Within PBEsol, SnMoO$_{5}$ [Amm2] is found to have a mean atomic volume of 13.9 Å³ per atom. Within r2SCAN, La4BiSb3 [Pm-3m] (-1.5% uniaxial strain along [001]) is found to have a mean atomic volume of 35.3 Å³ per atom. 3C-carborundum (under 7.5 GPa pressure) was studied in GFN1-xTB (tight binding), where its mean atomic volume equals 10.9 Å³ per atom. Experiment gives SiC (F-43m) at ambient pressure a volume of 10.35 Å³/atom (diffraction). In$_{5}$AlP$_{4}$As$_{2}$ [P3m1] (-2% equibiaxial strain in (0001)) was studied in PBEsol, where its mean atomic volume equals 24.6 Å³ per atom. I-gold monobromide was studied in PET-MAD-S 1.6+D3(BJ) (machine-learned potential), where its mean atomic volume equals 27.9 Å³ per atom. In experiments on AuBr (I41/amd), the volume is 27.85 Å³/atom (diffraction). Within PET-MAD-S 1.6 (machine-learned potential), ZrTiGe$_{2}$ [R-3m] (uniaxial strain ε = +1.6% along [0001]) is found to have a mean atomic volume of 18.8 Å³ per atom. Within MACE-MPA-0 (machine-learned potential), Pd$_{8}$Ge$_{3}$Si [Pmm2] is found to have a mean atomic volume of 15.2 Å³ per atom. Rh2P [Fm-3m] was studied in vdW-DF-cx, where its mean atomic volume equals 14.0 Å³ per atom. Experimentally, it has a volume of 13.90 Å³/atom (diffraction). Within PET-MAD-S 1.6 (machine-learned potential), VW$_{7}$N$_{8}$ [P3m1] (uniaxial strain ε = -0.75% along [0001]) is found to have a mean atomic volume of 9.9 Å³ per atom. MnFe2Co8Ni [Cmm2] was studied in SevenNet-l3i5 (machine-learned potential), where its mean atomic volume equals 11.3 Å³ per atom. TiSi2O6 [C222] was studied in rigid-ion Morse (force field), where its mean atomic volume equals 15.5 Å³ per atom. Within PET-MAD-S 1.6 (machine-learned potential), Ga$_{4}$ScAlN$_{6}$ [Cm] (uniaxial strain ε = -3.6% along [001]) is found to have a mean atomic volume of 11.5 Å³ per atom. MgS (magnesium sulphide) [R3m] was studied in PBEsol, where its mean atomic volume equals 22.6 Å³ per atom. Experimentally, MgS (Fm-3m) has a volume of 17.61 Å³/atom (diffraction). Within PET-OMat-S (machine-learned potential), Ti$_{3}$SeS$_{2}$ [P-6m2] (uniaxial strain ε = -1% along [0001]) is found to have a mean atomic volume of 15.6 Å³ per atom. Ge$_{4}$SSe$_{2}$Te [Pm] (-2% equibiaxial strain in (001)) was studied in rev-vdW-DF2, where its mean atomic volume equals 23.5 Å³ per atom. Within PET-MAD-S 1.6 (machine-learned potential), Nb$_{4}$CN$_{3}$ [P3m1] is found to have a mean atomic volume of 13.5 Å³ per atom. YSc [P-6m2] was studied in PBEsol, where its mean atomic volume equals 27.4 Å³ per atom. Within PBEsol, Zr2CN [P4/mmm] (+3% biaxial strain in the (100) plane) is found to have a mean atomic volume of 12.8 Å³ per atom. Within MACE-MPA-0 (machine-learned potential), tetragonal BaNi2As2 [I4/mmm] (at 16 GPa) is found to have a mean atomic volume of 16.7 Å³ per atom. Within r2SCAN, C49 zirconium disilicide is found to have a mean atomic volume of 16.8 Å³ per atom. In experiments on it, the volume is 16.71 Å³/atom (diffraction). Within PET-OMat-S (machine-learned potential), Ba2CaIrO6 [Fm-3m] (+0.8% uniaxial strain along [001]) (remark: not the ground state) is found to have a mean atomic volume of 15.2 Å³ per atom. Measurements on unstrained Ba2CaIrO6 (Fm-3m) find a volume of 14.63 Å³/atom (298 K, diffraction). Within r2SCAN, CoPd$_{3}$Ni$_{2}$Si$_{3}$ [I-4m2] (under 12 GPa pressure) is found to have a mean atomic volume of 13.4 Å³ per atom. Pt3Fe [Cmmm] (+4.5% biaxial strain in the (001) plane) was studied in PBEsol, where its mean atomic volume equals 15.2 Å³ per atom. In experiments on unstrained Pt3Fe (Pm-3m), the volume is 14.42 Å³/atom (diffraction). Within PBEsol, stannite copper cadmium tin selenide [I-42m] (-1.6% equibiaxial strain in (001)) is found to have a mean atomic volume of 23.7 Å³ per atom. Experimentally, unstrained Cu2CdSnSe4 (I-42m) has a volume of 24.26 Å³/atom (diffraction).